## TlInPbBr2I2 [Cm]
DFT (LDA) results
hole mass (harmonic mean over directions): 1.024 m_e

## BeSiP2 [I-42d]
PET-OMAD-S (machine-learned potential) results
lowest optical phonon at the zone centre (negative if imaginary): 173.5 cm⁻¹
mean lattice thermal conductivity at 300 K: 144.5 W/(m K)
lattice thermal conductivity across the c axis at 300 K: 144.6 W/(m K)
lattice thermal conductivity along the c axis at 300 K: 144.3 W/(m K)
mean lattice thermal conductivity at 300 K with a single isotope of each element: 146.4 W/(m K)

## Hf2RuRh [P4/mmm, #123]
DFT-PBEsol results
remark: without LO-TO splitting
highest zone-center phonon: 188 cm⁻¹

## Ta2NbWRu2 [Cmmm, #65], at 15 GPa
hybrid DFT (HSE06) results
remark: without LO-TO splitting
highest zone-center phonon: 269 cm⁻¹

## LaOsSi3 [I4mm, #107]
PET-OMat-S (machine-learned potential) results
remark: without LO-TO splitting
highest zone-center phonon: 385 cm⁻¹

## Y3GaSe2 [Immm, #71], +2% biaxial strain in the (001) plane
DFT (r2SCAN) results
density of states within about 0.2 eV of the Fermi level: 0.225 states/eV per atom
energy relative to the unstrained cell: 8.204 meV/atom
mean in-plane stress, positive in tension: 2.555 GPa

## Zn6S2Se3Te [P3m1, #156]
mBEEF results
theoretical band gap: 0.97 eV

## BaMgBiBr [R-3m, #166]
DFT-PBEsol results
remark: without LO-TO splitting
highest zone-center phonon: 233 cm⁻¹

## In2MnZnF6 [Fm-3m, #225], +2% biaxial strain in the (110) plane, other dimensions held
r2SCAN+rVV10 results
largest spin moment on one atom: 4.442 μB
energy relative to the unstrained cell: 6.121 meV/atom
mean in-plane stress, positive in tension: 3.225 GPa

## CoPd3 [P4/mmm]
CHGNet 0.3.0 (machine-learned potential) results
remark: without LO-TO splitting
highest zone-center phonon: 157 cm⁻¹

## ordered Ba0.5Sr0.5Cu2O3 [C2/m, #12]
hybrid DFT (HSE06) results
formation energy: -1.22 eV per atom

## CaAl2ZrO6 [R3, #146]
MACE-MPA-0+D3(BJ) (machine-learned potential) results
lowest optical phonon at the zone centre (negative if imaginary): 171.1 cm⁻¹

## Ca2TiPtO6 [I4/m, #87]
DFT-PBEsol results
remark: doubtful
static dielectric constant: 36.9

## V3Cr2 [Fmmm, #69]
DFT (r2SCAN) results
remark: doubtful
lattice constant a: 4.113 Å
lattice constant b: 4.124 Å
mean distance to the nearest neighbour: 2.490 Å

## Ga5PBi3Sb [R3m]
DFT (r2SCAN) results
remark: without LO-TO splitting
highest zone-center phonon: 327 cm⁻¹

## Sc2ZnAl3 [R-3m, #166]
SCAN results
density of states within about 0.2 eV of the Fermi level: 0.658 states/eV per atom

## V7Rh [Im-3m, #229]
MACE-MPA-0 (machine-learned potential) results
volume: 13.5 Å³ per atom

## ErGeS [P4/nmm]
MACE-MPA-0 (machine-learned potential) results
lowest optical phonon at the zone centre (negative if imaginary): 48.18 cm⁻¹

## InTe [R-3m, #166], -2.4% biaxial strain in the (0001) plane, other dimensions held
rev-vdW-DF2 results
energy relative to the unstrained cell: 9.626 meV/atom
mean in-plane stress, positive in tension: -1.690 GPa

## ZrTi2AgN [P4/mmm], +2% uniaxial strain along [110], other dimensions held
MGGAC results
density of states within about 0.2 eV of the Fermi level: 0.778 states/eV per atom

## BaInSiH [P3m1, #156]
DFT-PBEsol results
bulk modulus: 46 GPa

## InSbS3 [C2/m], -1% biaxial strain in the (100) plane
PET-MAD-S 1.6+D3(BJ) (machine-learned potential) results
volume: 23.8 Å³ per atom

## RuPdGa2 [P4/mmm, #123]
PET-MAD-S 1.6 (machine-learned potential) results
shear modulus (Hill average): 85.32 GPa
Young's modulus (Hill average): 221.9 GPa
elastic constant C11: 306.4 GPa
elastic constant C12: 123.9 GPa
elastic constant C13: 132.4 GPa
elastic constant C33: 278.9 GPa

## ScGaSe2O6F2 [Pm]
DFT (r2SCAN) results
mean electronic relative permittivity: 3.311
long-wavelength refractive index (mean over directions): 1.820

## Mg2Sc2N2SO [I4/mmm, #139]
MACE-MPA-0 (machine-learned potential) results
formation energy: -1.76 eV per atom

## Mo3S3Se2Te [Cm], +1.5% biaxial strain in the (001) plane
r2SCAN+D3(BJ) results
volume: 20.5 Å³ per atom

## Cd2HgSeTeS [C2]
HISS results
hole mass (harmonic mean over directions): 0.265 m_e
highest zone-centre vibration of the computed cell: 273.2 cm⁻¹

## CdY3N [Pmmm, #47]
PET-OMat-S (machine-learned potential) results
remark: without LO-TO splitting
highest zone-center phonon: 378 cm⁻¹

## Zn2SbN3 [Cmc21], on the lattice of Zn2PN3
hybrid DFT (HSE06) results
theoretical band gap: 2.23 eV
measured: Zn2SbN3 (alloy, P63mc): band gap 1.55 eV (film, 4.25 K, near-band-edge photoluminescence)

## FeAgNi [I4mm, #107], on the lattice of FeRhNi
LDA (VWN) results
density of states within about 0.2 eV of the Fermi level: 0.905 states/eV per atom
mean Fermi velocity: 3.125 10⁵ m/s
spin polarisation near the Fermi level: -61.81 %
largest spin moment on one atom: 2.446 μB

## LaRh2PtB [P4/mmm, #123]
PBEsol+U results
density of states within about 0.2 eV of the Fermi level: 0.174 states/eV per atom

## TiPdGe [P-6m2, #187]
HISS+SOC results
theoretical band gap: 0.00 eV